zinc-blende MgSe in F-43m was studied in HSE06, where its formation energy equals -1.4 eV atom⁻¹. Measurements on MgSe (Fm-3m) find a formation enthalpy of -1.52 eV/atom (powder, tabulated experimental enthalpy).

orthorhombic Zr$_{6}$CsSe$_{8}$ in Pmm2, No. 25 was studied in r2SCAN, where its formation energy equals -1.5 eV atom⁻¹.

Within r2SCAN, rhombohedral Al$_{2}$Sc$_{3}$N$_{2}$ in R$\bar{3}$m, No. 166 is found to have a formation energy of -1.3 eV atom⁻¹.

Within r²SCAN+U+rVV10, monoclinic Fe$_{10}$O$_{11}$ in C2, No. 5 is found to have a formation energy of -1.5 eV atom⁻¹.

cubic Heusler GaMnNi$_{2}$ was studied in r2SCAN, where its formation energy equals -0.4 eV atom⁻¹. Experimentally, it has a formation enthalpy of -0.3089 eV/atom (298 K, direct reaction calorimetry).

Within r2SCAN, SnZr$_{2}$C MAX phase in P6$_{3}$/mmc, No. 194 is found to have a formation energy of -0.9 eV atom⁻¹.

orthorhombic AlBaKTe$_{3}$ in Pnma, No. 62 was studied in r²SCAN+rVV10, where its formation energy equals -1.3 eV atom⁻¹.

hexagonal Ra$_{2}$N in P6$_{3}$mc, No. 186 was studied in r²SCAN+rVV10, where its formation energy equals -0.4 eV atom⁻¹.